Compound; Symmetry; Case; Functional; Remark; Result; lab value
CdSi₂; R3̄m; -; PBEsol; -; density of states within about 0.2 eV of the Fermi level 0.315 states/eV per atom; -
Sc₂AlN₃; P3̄m1; -; PBE; doubtful: it includes the strain energy of another functional's geometry; formation energy -1.6 eV per atom; -
InScZnO₄; R3m; -; MACE-MPA-0+D3(BJ) (machine-learned potential); -; bulk modulus 139 GPa; -
ordered Ge₀.₅Si₀.₅O₂; P3̄m1; -; HSE06@PBE; -; calculated smallest direct gap 5.569 eV; -
ordered BiTe₀.₅Se₀.₅; P3m1; -; LDA; -; volume 31 Å³ per atom; -
TiFe6Ge6; P6/mmm; -; PBE; -; net magnetic moment 0.9 μB per atom; -
Y₃ScCu₄; Im3̄m; (111)-plane biaxial strain: -1%; r2SCAN; -; volume 20 Å³ per atom; -
LiGaGe; P6₃mc; (0001)-plane biaxial strain: +1%; AM05; doubtful; density of states within about 0.2 eV of the Fermi level 0.088 states/eV per atom; -
W2SSe3; P3m1; -; HSE06@PBE; -; calculated band gap 1.3 eV; -
DyPtBi; F-43m; +1% biaxial strain in the (001) plane; r2SCAN; doubtful: the cells may be in different spin or electronic states, so their differences needn't come from the stated change; net magnetic moment 1.6 μB per atom; -
Na₂PdC₂; P3̄m1; -; PBEsol; doubtful; hole mass (harmonic mean over directions) 0.740 m_e; -
AlN; F-43m; +1.6% uniaxial strain along [111]; GW (G0W0 from PBE); -; calculated smallest direct gap 5.398 eV; AlN (F-43m): smallest direct gap = 5.93 eV (film, spectroscopic ellipsometry)
PtAu; P6̄m2; -; r2SCAN; -; bulk modulus 204 GPa; -
Li₄In₂GaAs; R3̄m; -; PBE; -; volume 18 Å³ per atom; -
CdZnSn₂O₆; R3; (101̄0)-plane biaxial strain: -1.5%; LDA; doubtful; "hole mass (harmonic mean over directions) 2.393 m_e; energy relative to the unstrained cell 4.219 meV/atom"; -
HfGeSi4N8; R3m; -; GFN1-xTB (tight binding); -; mean electron effective mass 1.32 electron masses; -
Pd2AuIn; Fm-3m; at 10 GPa; LDA; -; calculated band gap 0.0 eV; -
SrNb2C2; P2/m; +2% biaxial strain in the (010) plane; BLYP; -; "density of states within about 0.2 eV of the Fermi level 0.626 states/eV per atom; energy relative to the unstrained cell 11.79 meV/atom; mean in-plane stress, positive in tension 4.786 GPa"; -
SrTiO₃; P4mm; -; r2SCAN+D3(BJ)-ATM; -; volume 12 Å³ per atom; SrTiO3 (Pm-3m): volume = 11.91 Å³/atom (diffraction)
Ge₂ZrTiO₆; P4/mmm; -; PBE; -; "lattice constant a 4.026 Å; lattice constant c 7.966 Å; density 4.891 g/cm³; mean distance to the nearest neighbour 2.115 Å; shortest distance from Ge to its first shell of neighbours 2.711 Å; longest distance from Ge to its first shell of neighbours 2.958 Å"; -
CdZnSSe; Cm; -; PBE; -; formation energy -0.7 eV per atom; -
ordered Cd₀.₇₅Hg₀.₂₅Te; Pm; -; PBE; -; "shortest distance from Cd to its first shell of neighbours 2.854 Å; longest distance from Cd to its first shell of neighbours 2.864 Å"; -
PbCd₂Te₃; P3m1; -; PBE+D3; -; hole mass (harmonic mean over directions) 0.550 m_e; -
In₂GaAlO₆; P6̄m2; -1.6% [0001] uniaxial strain; PBE; -; mean electron effective mass 0.22 electron masses; -